DFT results

[DFT-LDA] orthorhombic MnVO4 (Cmmm, No. 65): theoretical energy gap = 0.0 eV
[HSE06@PBE] orthorhombic ordered GaP0.4As0.6 (100) (Imm2, No. 44), 3.9-Å-thick slab (remark: doubtful: the k-points may have missed a band edge, or a crossing of bands): theoretical energy gap = 2.4 eV; vs experiment: bulk GaP0.4As0.6 (alloy, F-43m): band gap 1.91 eV (300 K)
[DFT-LDA] monoclinic ordered MoS1.5Se0.5 (P2_1/m, No. 11): theoretical energy gap = 0.6 eV; vs experiment: MoS1.5Se0.5 (alloy, P63/mmc): optical gap 1.79 eV (1 layer, photoluminescence)
[r2SCAN meta-GGA] tetragonal PtIr2Au3 (P4mm, No. 99): theoretical energy gap = 0.0 eV
[GGA-PBEsol] hexagonal WP (11-20) (P-6m2, No. 187), 9.6-Å-thick slab: theoretical energy gap = 0.0 eV; vs experiment: bulk WP (B31, Pnma): band gap 0 eV (a metal, no gap)
[RPBE] monoclinic CoNiBr4 (P2/m, No. 10), nanosheet, 2-layer: theoretical energy gap = 0.4 eV
[PBE+D3(BJ)] AlAs, thin film exposing the (10-10) face, film thickness ~14 Å: theoretical energy gap = 1.5 eV
[rev-vdW-DF2] beta-MgCl2 (P-3m1, No. 164), nanosheet, 3-layer: theoretical energy gap = 5.6 eV; vs experiment: bulk MgCl2 (R-3m): band gap 9.2 eV
[GGA-PBEsol] CoPd, (001) film, about 9 Å thick ({311} on the underlying cubic axes), with Rh for the outermost Pd: theoretical energy gap = 0.0 eV
[HSE06 hybrid DFT] BAs (P63/mmc), sheet, 1 layer: theoretical energy gap = 1.2 eV; vs experiment: bulk BAs (cubic (zinc blende), F-43m): band gap 1.82 eV (single crystal, 300 K, UV-visible absorption)
[r2SCAN meta-GGA] rhombohedral Pb3Sn2S4Se (R3m, No. 160): theoretical energy gap = 0.3 eV
[GW (G0W0 from PBE)] Al2PAs (Pmc21): theoretical energy gap = 2.4 eV
[r2SCAN meta-GGA] CoAl2, thin film exposing the (001) face, t ≈ 8 Å, outermost Al atoms replaced with Ti: theoretical energy gap = 0.0 eV
[revPBE] trigonal NbAlMo (11-20) (P3m1, No. 156), 4.5-Å-thick slab: theoretical energy gap = 0.0 eV
[GGA-PBE] BiSbSeTe2 (R3m), sheet, 2 layers: theoretical energy gap = 0.4 eV
[HSE06 hybrid DFT] ordered Cd0.5Hg0.5Te, thin film exposing the (11-20) face, approximately 9 Å thick, {110} in cubic notation: theoretical energy gap = 1.6 eV
[revPBE] wurtzite BN (11-20), 7.7-Å-thick slab: theoretical energy gap = 4.0 eV; vs experiment: bulk BN (P63/mmc): optical gap 5.96 eV (deep-UV photoluminescence)
[HSE06@PBE] monoclinic BiNbO4 (P2/c, No. 13): theoretical energy gap = 3.8 eV; vs experiment: BiNbO4 (phase not stated): band gap 2.6 eV
[PBE0@PBE] trigonal MgCd2O3 (10-10) (P-3m1, No. 164), 5.6-Å-thick slab: theoretical energy gap = 2.6 eV
[HSE06@PBE] zinc-blende GaP (F-43m), (110) surface, 7.7 Å film: theoretical energy gap = 1.9 eV; vs experiment: bulk GaP (zincblende, F-43m): band gap 2.25 eV (indirect)
[rev-vdW-DF2] CuPt-ordered InAlP2 (R3m): theoretical energy gap = 1.4 eV; vs experiment: Al0.5In0.5P (alloy, F-43m): smallest direct gap 2.69 eV (film, 5 K)
[GGA-PBE] 3R-MoS2 (R3m), sheet, 4 layers: theoretical energy gap = 0.9 eV
[HSE06 hybrid DFT] β-Sb2O3: theoretical energy gap = 2.8 eV; vs experiment: band gap 3.32 eV (powder, UV-Vis diffuse reflectance)
[PBE0+D3(BJ)-ATM] triclinic In2Ga4ScAlO12 (P1, No. 1): theoretical energy gap = 4.6 eV